tetragonal Mn₆VO₈ [P4̄2m] by r2SCAN+U => formation energy -2.03 eV/atom
triclinic Fe₃TaO₆ [P1] by r2SCAN+U => formation energy -2.14 eV/atom
Gd2CHF [P3m1] by DFT-r2SCAN => formation energy -1.57 eV/atom
hexagonal Mg₃Ir(CN)₃ [P6₃/m] by DFT (LDA) => formation energy -0.19 eV/atom
CsCl-type MgTl by DFT-r2SCAN => formation energy -0.03 eV/atom; vs expt.: formation enthalpy -12 kcal/mol, or -0.26 eV/atom (298 K)
tetragonal NaSr₂LaSe₄ [I4/mmm] by DFT-r2SCAN => formation energy -2.19 eV/atom
hexagonal Mn₂Be₁₇ [P6̄m2] by DFT-r2SCAN => formation energy -0.05 eV/atom
BaBe2As2 [I4/mmm] by DFT-PBE => formation energy -0.63 eV/atom
orthorhombic Ba₂SiSe₄ [Pnma] by HSEsol => formation energy -1.64 eV/atom
monoclinic Np₂Pt₃Si₄ [P2₁/c] by DFT-r2SCAN => formation energy -0.77 eV/atom
monoclinic TlFe₂Se₂ [C2/m] by r2SCAN+rVV10 => formation energy -0.33 eV/atom
inverse spinel Cd₂SnO₄ [Imma] by DFT-r2SCAN => formation energy -1.52 eV/atom
rhombohedral K₂Pt₃Ga [R3̄m] by rev-vdW-DF2 => formation energy -0.32 eV/atom
EuCuSF [P4/nmm] by DFT-r2SCAN => formation energy -2.26 eV/atom
tetragonal Sr₂Nb₃O₉ [P4/mmm] by DFT-r2SCAN => formation energy -3.12 eV/atom
D022-ScAl₃ by DFT-r2SCAN => formation energy -0.38 eV/atom; vs expt.: ScAl3 (L12 ordered cubic, Pm-3m): formation enthalpy -174 kJ/mol (300 K)
RbVF4 [P4/mbm] by DFT-r2SCAN => formation energy -3.26 eV/atom
tetragonal BeAs₂ [I4₁/amd] by DFT-r2SCAN => formation energy -0.22 eV/atom
ScRuZn6 [Fm-3m] by DFT-PBE => formation energy -0.09 eV/atom
orthorhombic ordered LiHg₀.₅Cd₀.₅OBr₀.₅Cl₀.₅ [Pmma] by DFT-PBE => formation energy -1.18 eV/atom
cubic Rb₂RaMgBr₆ [Fm3̄m] by r2SCAN+rVV10 => formation energy -1.95 eV/atom
BaCaSbF [P21/c], no spin by r2SCAN+rVV10 => formation energy -2.42 eV/atom
orthorhombic K₅Mo₃Re₈O₃₁ [Amm2] by DFT-r2SCAN => formation energy -1.92 eV/atom
NaCl-type ScC by DFT-PBE => formation energy -0.15 eV/atom
orthorhombic LaPdAl [Pnma] by DFT-r2SCAN => formation energy -0.84 eV/atom
tetragonal KCuZnTe₂ [I4̄m2] by DFT-PBE => formation energy -0.52 eV/atom
G-phase V₆Ni₁₆Si₇ by DFT-PBEsol => formation energy -0.52 eV/atom
orthorhombic BaTiO₃ [Cmc2₁] by DFT-r2SCAN => formation energy -3.41 eV/atom; vs expt.: BaTiO3 (P4mm): formation enthalpy -394.8 kcal/mol
AgCoF6 [P-1] by r2SCAN+U => formation energy -1.64 eV/atom
Fe6Zn2C [P4/mmm] by DFT-r2SCAN => formation energy 0.08 eV/atom
tetragonal SrMn₄O₈ [I4/m] by PBE+U => formation energy -2.02 eV/atom
Sc2S2ICl [Pmm2] by r2SCAN+D3 => formation energy -2.11 eV/atom